[DFT (PBE)] TaW2 in Fmmm, +0.75% uniaxial strain along [010]: electronic DOS in a window of about ±0.2 eV centered on the Fermi energy = 0.462 states/eV per atom, Fermi velocity averaged over the Fermi surface = 7.458 10⁵ m/s, energy difference ΔE with respect to the unstrained lattice = 0.688 meV/atom, applied uniaxial stress (σ > 0 for tension) = 1.871 GPa
[DFT (PBE)] InGaO3 in R-3, No. 148, +2% biaxial strain in the (0001) plane: cell volume per atom = 11.9 Å³ per atom; vs expt.: unstrained InGaO3 (P63/mmc): volume = 11.42 Å³/atom (diffraction)